rutile TiO2 (P42/mnm); GGA-PBEsol; volume 10 Å³/atom; vs lab value: volume 10.41 Å³/atom (diffraction)
Ag3Sn (Pmmn), in the Cu3Sn lattice; BLYP; density of states within about 0.2 eV of the Fermi level 0.242 states/eV per atom
ordered Ni2Ge0.5Si0.5 (P-6m2); GGA-PBEsol; density of states within about 0.2 eV of the Fermi level 0.604 states/eV per atom
2H-NbS2, P = 4 GPa; GFN1-xTB (tight binding); volume 15 Å³/atom
PbCl2, sheet, +1% uniaxial strain along a shortest lattice vector, other dimensions held; GGA-PBE; electron affinity 4.5 eV
ordered WS1.5Se0.5, ultrathin sheet, under an in-plane biaxial strain of +3%; TPSS (remark: doubtful); electron affinity 4.0 eV
Al4NP2As (Amm2), at 8 GPa; PET-MAD-S 1.6 (machine-learned potential); volume 17 Å³/atom
Mo2S3Se (P-3m1), +4.5% shear strain between [1-100] and [11-20]; PBE+D3(BJ); hole mass (harmonic mean over directions) 0.844 m_e; energy relative to the unstrained cell 9.468 meV/atom; shear stress 3.762 GPa
Ta2NbVO10 (Pm), uniaxial strain ∥ [100]: +3%; MACE-MPA-0 (machine-learned potential); volume 14 Å³/atom
HfNbS4 (P-4m2); GGA-PBE; energy of formation -1.0 eV/atom
MnI2 (C2/m), +3.6% uniaxial strain along [010]; mBJ; largest spin moment on one atom 4.447 μB; vs lab value: unstrained MnI2 (CdI2 type, P-3m1): ordered moment 4.6 μB (for Mn, helimagnetic phase)
SnSiO4 (Fmmm), at 6 GPa; GGA-PBE (remark: doubtful); lattice constant a 5.537 Å